Calculated properties

Within r2SCANh, Ag$_{2}$ZnSnSeS$_{3}$ in Cm, no. 8 is found to have a formation energy from the elements of -0.50 eV/atom. NaBa$_{3}$TaO$_{6}$ in R$\bar{3}$c, no. 167 was studied in HSE06, where its formation energy from the elements equals -2.80 eV/atom. Within HSE06+D3, molybdenum ditelluride in P6$_{3}$/mmc, no. 194 is found to have a formation energy from the elements of -0.34 eV/atom. As measured, MoTe2 (P21/m) has a formation enthalpy of -84 kJ/mol (powder, 298.15 K, quoted from O'Hare and Hope). NiRh$_{18}$Zn$_{10}$B$_{8}$ in P4/mbm, no. 127 was studied in r2SCAN, where its formation energy from the elements equals -0.44 eV/atom. Within r2SCAN+D4, niobium diselenide in P$\bar{6}$m2, no. 187 is found to have a formation energy from the elements of -1.01 eV/atom. Within r2SCAN, tetragonal Sc₂Rh₅ZnB₂ in P4/mbm, #127 is found to have a formation energy from the elements of -0.89 eV/atom. Sr3B2S6 in C2/c was studied in r2SCAN, where its formation energy from the elements equals -1.62 eV/atom. Within r2SCAN+rVV10, Li$_{4}$Hf$_{3}$S$_{8}$ in R$\bar{3}$m, no. 166 is found to have a formation energy from the elements of -1.72 eV/atom. Within r2SCAN+rVV10, NaHgI3 in C2/c is found to have a formation energy from the elements of -0.76 eV/atom. trigonal DyCu₄Al in P3m1, #156 was studied in r2SCAN, where its formation energy from the elements equals -0.27 eV/atom. Y-124 (Y-124) was studied in r2SCAN, where its formation energy from the elements equals -1.90 eV/atom. Within PBEsol, Sc$_{2}$Zr$_{3}$C$_{4}$ in C2/m, no. 12 is found to have a formation energy from the elements of -0.76 eV/atom. Within PBEsol, ZrVP in Pnma, no. 62 is found to have a formation energy from the elements of -1.21 eV/atom. Within PBEsol, Sc$_{3}$AsTe$_{2}$ in R$\bar{3}$m, no. 166 is found to have a formation energy from the elements of -1.35 eV/atom. Within r2SCAN+rVV10, AgIn$_{15}$Se$_{16}$S$_{8}$ in P1, no. 1 is found to have a formation energy from the elements of -0.54 eV/atom. Within r2SCAN, tetragonal Ti₃TcZn₂ in P4/mmm, #123 is found to have a formation energy from the elements of -0.39 eV/atom. Within PBEsol, BeIn$_{16}$Ge$_{7}$Te$_{32}$ in I$\bar{4}$, no. 82 is found to have a formation energy from the elements of -0.14 eV/atom. Within HSE06, GaNbV$_{2}$O$_{8}$ in Cm, no. 8 is found to have a formation energy from the elements of -2.49 eV/atom. Within optB86b-vdW, TaNbS$_{4}$ in Pm, no. 6 is found to have a formation energy from the elements of -1.13 eV/atom. Within r2SCAN+rVV10, MoRhP in Pnma is found to have a formation energy from the elements of -0.66 eV/atom. BaYCuSe3 in Cmcm was studied in r2SCAN+rVV10, where its formation energy from the elements equals -1.86 eV/atom. LiNbTeO$_{6}$ in R3, no. 146 was studied in r2SCAN, where its formation energy from the elements equals -2.00 eV/atom. Within r2SCAN, Tm$_{4}$Ru$_{3}$Zn in Im$\bar{3}$m, no. 229 is found to have a formation energy from the elements of -0.47 eV/atom. Within r2SCAN+rVV10, NaSbBr$_{4}$ in P2/c, no. 13 is found to have a formation energy from the elements of -1.00 eV/atom.